Simulation summary

C34H54S2 (P-1); HSE06+D3; theoretical direct band gap: 3.561 eV
ZrPt2S2Se4 (P3m1); r2SCAN+D3(BJ); theoretical direct band gap: 0.919 eV
C2H6IN (Pbca); HSE06+D3; theoretical direct band gap: 3.388 eV
C10H4F2O2Se (Pnma); HSE06+D3; theoretical direct band gap: 4.410 eV; modulus of rigidity (Hill average): 4.62 GPa; Hill Young's modulus E_H: 12.16 GPa; Poisson's ratio (Hill): 0.315
In2Ga3Al3N8 (P3m1); evGW0@r2SCAN; theoretical direct band gap: 2.319 eV
BeMg2SeTe2 (Imm2), +1.2% biaxial strain parallel to (010); r2SCAN meta-GGA; theoretical direct band gap: 2.285 eV
ZrPdPb intermetallic (F-43m), using the TiPdPb cell parameters; QSGW; theoretical direct band gap: 1.482 eV
hafnium tin selenide (HfSn4Se10) (P-3m1); HSE06@PBE; theoretical direct band gap: 1.608 eV
AtIBr2 (Cmc21); r2SCAN+D3(BJ); theoretical direct band gap: 1.470 eV
scandium titanium oxide (Sc2Ti2O7) (Fd-3m), under an applied pressure of 8 GPa; r2SCAN meta-GGA; theoretical direct band gap: 2.784 eV
Hg4ZnS4Se (R3m); HSE06 hybrid DFT; theoretical direct band gap: 0.661 eV
Ca2GeS4 (P21/m), uniaxial strain ∥ [001]: +2.4%, transverse dimensions constant; r2SCAN meta-GGA; theoretical direct band gap: 2.683 eV
Ag2GeSiTe4 (Fmm2), -2% uniaxial strain along [001]; r2SCAN meta-GGA (remark: doubtful: the gap is so narrow that the bands may be crossed or inverted); theoretical direct band gap: 0.184 eV
calcium zinc oxide (CaZnO2) (Pmmn), +1.2% biaxial strain parallel to (001); DFT (PBEsol); theoretical direct band gap: 2.811 eV
BiO2 (bismuth dioxide) (C2/c); GLLB-SC; theoretical direct band gap: 2.255 eV [experiment: optical gap = 2.0 eV (at an unstated temperature)]
YGaO3 (Pm-3m), on the lattice of LaGaO3; DFT-LDA; theoretical direct band gap: 3.303 eV
brookite TiO2 (Pbca), -0.75% uniaxial strain along [100]; TM; theoretical direct band gap: 2.421 eV [experiment: unstrained TiO2 (brookite, Pbca): band gap = 3.2 eV (direct)]
MgPb4S3Se2 (R3m); HSE06 hybrid DFT; theoretical direct band gap: 1.629 eV; hole effective mass (harmonic mean over directions): 0.884 m₀
copper niobium vanadium oxide (Cu2NbVO6) (R3), uniaxially strained by -3% along [0001]; mBJ; theoretical direct band gap: 0.626 eV
SrZrO3 (strontium zirconate) (Cmcm); HSE06 hybrid DFT; theoretical direct band gap: 5.094 eV
CS2 (R-3c); DD-RSH-CAM; theoretical direct band gap: 5.352 eV
Sr2Cu2MgO2Se2 (I4/mmm), under an applied pressure of 4 GPa; HSE06 hybrid DFT; theoretical direct band gap: 2.684 eV; hole effective mass (harmonic mean over directions): 0.588 m₀
PbH3Br (Cmc21), under an applied pressure of 2.5 GPa; HSE06+D3; theoretical direct band gap: 4.104 eV
AgBC4PN3 (R3m), +2.4% uniaxial strain along [11-20]; HSE06 hybrid DFT; theoretical direct band gap: 5.208 eV; strain energy per atom: 0.435 meV/atom; uniaxial stress σ (positive in tension): 0.346 GPa
HgTlN3O6 (R3); PBE0; theoretical direct band gap: 4.407 eV
zirconium platinum sulfide (ZrPtS4) (P2/m); evGW0@r2SCAN; theoretical direct band gap: 1.952 eV
In2O3 (Cmc21), -3% biaxial strain in the (001) plane; evGW0@r2SCAN; theoretical direct band gap: 3.012 eV [experiment: unstrained In2O3 (bixbyite, Ia-3): band gap = 2.9 eV]
Sn4Pb2STe5 (P3m1); DFT-LDA (remark: doubtful: the gap is so narrow that the bands may be crossed or inverted); theoretical direct band gap: 0.137 eV
Ag2GeSTe2 (Cmc21), uniaxial strain ∥ [100]: +1.6%, transverse dimensions constant; HSE06 hybrid DFT; theoretical direct band gap: 0.858 eV; median photon energy of the optical transitions: 3.692 eV
Bi2Sb4SeTe8 (Cm); HSE06+D3; theoretical direct band gap: 0.626 eV
Ca6Si2NF (Fm-3m); r2SCAN meta-GGA; theoretical direct band gap: 0.386 eV
C26H8F4N4S2 (P21/c), under an applied pressure of 1 GPa; sX-LDA; theoretical direct band gap: 0.484 eV